According to DFT-PBEsol, P substituting for Se (site 1 of 2) in Zn2SeTe (space group P1) (1 in 8) has a calculated largest gap near EF of 1.048 eV and a calculated energy separation between the highest filled and lowest empty states of 0.000 eV. In the lab, undoped ZnSe0.5Te0.5 (alloy, F-43m) shows a band gap of 2.12 eV.
According to DFT-PBEsol, a neutral Ge vacancy (site 2 of 7) in Sn3Ge7Si2 (space group P3m1) (36-atom cell, from the pure elements) has a formation energy E_f of 1.94 eV.
At the SevenNet-0 (machine-learned potential) level, Au substituting for Ir (14-fold site) in Sc2Ir5P2 (space group P4/mmm) (1 in 20) shows a ΔE_sub of -0.23 eV.
At the DFT-HSE06 level, a PdAgF4(001) slab (space group P21/c) (11.2 Å film) shows a conduction band minimum below the vacuum level of 7.10 eV.
According to DFT-PBEsol, Bi substituting for S (site 1 of 3) in a sheet of ZrSnTeS3 (1 in 18) has an electron work function of 5.10 eV.
According to rev-vdW-DF2, NbW3Mo (space group Fmm2) has a density of states N(E) averaged over approximately EF ± 0.2 eV of 0.449 states/eV per atom.
At the vdW-DF2 level, CsRbCd2Sb2 (space group P4mm) shows a density of states N(E) averaged over approximately EF ± 0.4 eV of 0.147 states/eV per atom.
According to DFT (LDA), a SnGe3S2Se2(11-20) slab (space group R3m) (7.8 Å film) has a conduction band minimum below the vacuum level of 4.15 eV.
At the DFT-r2SCAN level, a CaTl3(311) slab (space group Pm-3m) (4.3 Å film) shows an E_surf of 0.57 J/m2.
According to DFT-PBEsol, an Y2FeGa6(111) slab (space group Fm-3m) (19.8 Å film) has an average nearest-neighbor distance of 2.535 angstrom, a film thickness measured between the outermost atomic centers of 17.84 angstrom and a shortest interatomic distance of 2.383 angstrom.
At the HISS level, the (001) surface of CsLiCl2 (space group P4/nmm) (9.4 Å film) shows a conduction band minimum below the vacuum level of 0.70 eV.
At the DFT-PBEsol level, Ru substituting for Co (next to 6 Co, 3 Fe and 3 Ni) in FeCoNi3 (space group P3m1) (12.5% Ru) shows a density of states N(E) averaged over approximately EF ± 0.4 eV of 1.302 states/eV per atom, a spin polarisation of the electronic states near the Fermi level of -37.46 %, a net spin magnetic moment per cell of 41.75 μB and a highest spin moment of any atom of 2.397 μB.
According to HISS, an YNb2O6(010) slab (space group C2/m) (3.8 Å film) has a density of states N(E) averaged over approximately EF ± 0.2 eV of 0.239 states/eV per atom.
At the DFT-r2SCAN level, magnesium aluminum oxide (MgAl2O4) (space group R3m) shows a static εr of 8.3. In experiments on MgAl2O4 (spinel, Fd-3m), the static permittivity is 8.5.
According to SG4, a neutral As vacancy (site 6 of 8) in In3Ga5As8 (space group R3m) (48-atom cell, from the pure elements) (remark: doubtful: it includes the strain energy of another functional's geometry) has a formation energy E_f of 2.99 eV.
At the DFT-r2SCAN level, the (10-11) surface of SrPtO3 (space group R-3) (9.2 Å film) shows an E_surf of 1.19 J/m2.
At the DFT-HSE06 level, a (100)-cut slab of SrScHfPt2 (about 9 Å thick, with Ni for the outermost Pt) shows a total magnetic moment per atom of 0.11 μ_B/atom.
At the mBEEF level, a neutral Sr interstitial in Sr5InGa5 (space group P-6m2) (33-atom cell, from the pure elements) (remark: doubtful: it includes the strain energy of another functional's geometry) shows a formation energy E_f of 3.01 eV.
According to vdW-DF2, a neutral Mo vacancy (next to 6 Te) in WMo3S4Se2Te2 (space group P3m1) (36-atom cell, from the pure elements) (remark: doubtful: it includes the strain energy of another functional's geometry) has a formation energy E_f of 0.85 eV.
At the DFT-r2SCAN level, a GaAl2As3(11-20) slab (space group P3m1) (6.0 Å film) shows an average nearest-neighbor distance of 2.437 angstrom, a film thickness measured between the outermost atomic centers of 4.474 angstrom and a shortest interatomic distance of 2.419 angstrom.
According to r2SCAN+D3(BJ)-ATM, a neutral Al vacancy (site 4 of 5) in InAl7N8 (space group Cm) (32-atom cell, from the pure elements) has a formation energy E_f of 9.44 eV.
According to DFT-r2SCAN, Na2SeS (space group P63mc) has a hole effective mass (harmonic mean over directions) of 0.840 m0 and an energy of mixing ΔE_mix (reference states: NaSe and NaS, both in space group P63/mmc) of 10.36 meV per atom.
According to r2SCAN+D3(BJ), GaS (space group C2/m) has an atomic volume of 21.6 Å3/atom. Experimentally, GaS (P63/mmc) has a volume of 21.57 Å³/atom (diffraction).
At the HSE06+D3 level, an atomically thin sheet of HfTiS4 (space group C2/m) (1 layer) shows an E_vac − E_VBM of 6.64 eV.
At the DFT-r2SCAN level, HgZn2SSe2 (space group I-4m2) shows a calculated band gap of 0.85 eV.
At the HSEsol level, YScIr (space group Pnma) shows a calculated band gap of 0.00 eV.
According to DFT-HSE06, Bi substituting for W in SrWO4 (space group C2/c) (1 in 4) has a calculated largest gap near EF of 2.925 eV, a calculated energy separation between the highest filled and lowest empty states of 0.118 eV, a net spin magnetic moment per cell of 1 μB and a highest spin moment of any atom of 0.397 μB.
According to DFT-r2SCAN, a RuRh3(100) slab (space group I4/mmm) (5.7 Å film) has an average nearest-neighbor distance of 2.616 angstrom, a film thickness measured between the outermost atomic centers of 3.707 angstrom and a shortest interatomic distance of 2.602 angstrom.
At the DFT-PBEsol level, a Ba2MgSeO6(110) slab (space group Fm-3m) (5.6 Å film) shows an E_vac − E_VBM of 5.38 eV.
According to HISS, a HfNi8(110) slab (space group I4/mmm) (10.7 Å film) (remark: doubtful) has an electron work function of 4.28 eV.
At the DFT-HSE06 level, a (11-20) film of KZnP (about 10 Å thick (on the ordered crystal's own axes)) shows a conduction band minimum below the vacuum level of 2.25 eV.
According to DFT-r2SCAN, neutral antisite As on the Cu sublattice in Hf2CuAs4 (space group P-4m2) (28-atom cell) has an avg. 1NN radial relaxation around the defect (+ outward, − inward) of 0.148 angstrom and a greatest distance moved by any host atom of 0.174 angstrom.